Simulation summary

formula	symmetry	case	expt.	functional	remark	result
ScGeBiTe₄	-	Bi_Sc⁰ in a sheet, relative to the pure elements, supercell of 28 atoms	-	r2SCAN meta-GGA	-	formation energy 2.62 eV
ordered ZnS₀.₈Se₀.₂	#82	Al_Zn (next to 4 S), 1 out of 15	-	PET-OMat-S (machine-learned potential)	-	substitution energy 0.15 eV
BAlAsSb	#160	-	-	HSE03	-	calculated band gap 1.17 eV
InAlN2	P3m1	-	Al0.5In0.5N (alloy, wurtzite, P63mc): optical gap 2.56 eV (film, sputtered on sapphire, degenerate n-type 10^20-10^21 cm-3, Burstein-Moss shifted)	HSE06@PBE	-	calculated smallest direct gap 1.943 eV
Mo₂W	#164	(112̄0)-oriented surface, 4.5 Å thick	-	DFT (PBE)	doubtful	density of states within about 0.2 eV of the Fermi level 1.055 states/eV per atom
MgGeO₃ (magnesium metagermanate)	#12	(100)-oriented surface, 6.2 Å thick	bulk MgGeO3 (Pbca): optical gap 5.68 eV (polycrystal, 295 K, diffuse reflectance)	r2SCAN meta-GGA	-	calculated band gap 4.23 eV
ordered Ba₀.₅Sr₀.₅HfO₃	#121	(100)-oriented surface, 5.8 Å thick	-	DFT (PBEsol)	-	surface energy 1.13 J/m2
epsilon-iron	-	(0001)-oriented surface, 9.5 Å thick	-	DFT (PBEsol)	doubtful	density of states within about 0.2 eV of the Fermi level 1.590 states/eV per atom
2H-gallium(III) arsenide	-	(112̄0)-oriented surface, 6.1 Å thick	-	r2SCAN meta-GGA	-	mean distance to the nearest neighbour 2.432 Å; distance between the film's outermost nuclei 4.419 Å; shortest distance between two atoms 2.408 Å
InScCdO₄	#160	(112̄0)-oriented surface, 5.2 Å thick	-	SevenNet-l3i5 (machine-learned potential)	-	surface energy 0.97 J/m2
NaI	Fm-3m	Te substituting for I, 1 in 16	undoped NaI (Fm-3m): band gap 5.9 eV	HSE06 hybrid DFT	-	calculated widest gap near the Fermi level 3.741 eV; calculated gap between filled and empty levels 0.000 eV; net spin moment of the cell 1 μB; largest spin moment on one atom 0.438 μB
Nb₂CN	#164	(112̄0)-oriented surface, 10.5 Å thick	-	DFT (PBEsol)	-	density of states within about 0.2 eV of the Fermi level 0.560 states/eV per atom
YAuGe	P63mc	(11-20) surface, 6.7 Å film	-	SCAN	-	density of states within about 0.2 eV of the Fermi level 0.563 states/eV per atom
Nb3WS4Se4	Cm	-	-	PBE+D3(BJ)	doubtful	density of states within about 0.4 eV of the Fermi level 0.596 states/eV per atom
Sn₂PdAu	-	film with its surfaces parallel to the (112̄0) planes, around 8 angstroms thick, outermost tin swapped out for lead	-	DFT (PBE)	-	density of states within about 0.2 eV of the Fermi level 0.660 states/eV per atom
WSSe	#164	-	WSSe (P3m1): optical gap 1.84 eV (film, 1 layer, photoluminescence band centre)	r2SCAN meta-GGA	-	calculated band gap 0.83 eV